Task: estimate the PET-OMat-S (machine-learned potential) result for TiVO4 (P-421m, tetragonal) (-1% uniaxial strain along [110]).
Answer: E_strain 1.203 meV/atom and σ_uniaxial (tensile > 0) -3.723 GPa

Q: What does DFT (PBE) give for eta2-AlCu (C2/m, monoclinic) (+2.4% biaxial strain in the (100) plane, other dimensions held)?
A: The average nearest-neighbour interatomic distance is 2.507 Å, the shortest center-to-vertex distance in the Al coordination polyhedron is 2.421 Å and the longest Al bond length in the first coordination shell is 3.130 Å.

Task: estimate the DFT (PBE) result for SrNi6B4 (P-3m1, trigonal).
Answer: net spin moment 0.00 μB per atom

Q: What does DFT (PBEsol) give for LaLuCO (R3m, rhombohedral) (+3% uniaxial strain along [0001])?
A: The lattice constant a is 3.526 Å, the lattice parameter c is 18.13 Å, the mass density is 8.724 g/cm^3, the average nearest-neighbour interatomic distance is 2.438 Å, the shortest center-to-vertex distance in the C coordination polyhedron is 2.480 Å and the longest C bond length in the first coordination shell is 2.506 Å.

Task: estimate the PW91 result for Sr2Cu3O4Cl2 (I4/mmm, tetragonal) (on the lattice of Sr2Cu3O4Br2) (remark: doubtful).
Answer: N(E) within ~0.4 eV of EF 0.316 states/eV per atom and maximum atom-resolved spin moment 0.000 μ_B
Experimentally, unstrained Sr2Cu3O4Cl2 (I4/mmm) has an ordered moment of 0.4 μB (single crystal, for Cu, 10 K, neutron diffraction).

Task: estimate the revPBE result for h-WO3 (P6/mmm, hexagonal).
Answer: calculated smallest valence-to-conduction band gap at the same k-point 1.340 eV
In experiments on WO3 (P21/c), the smallest direct gap is 3.5 eV (direct optical gap, photoelectrochemical).

Q: What does LAK give for RuCo2NiSi8 (R3m, rhombohedral) (+1% biaxial strain in the (10-10) plane)?
A: The N(E) within ~0.4 eV of EF is 0.297 states/eV per atom.

Q: What does PET-MAD-S 1.6 (machine-learned potential) give for Cs5RbBr6 (P2/m, monoclinic) (remark: without LO-TO splitting)?
A: The highest phonon wavenumber at q = 0 (without LO–TO splitting) is 98 cm^-1.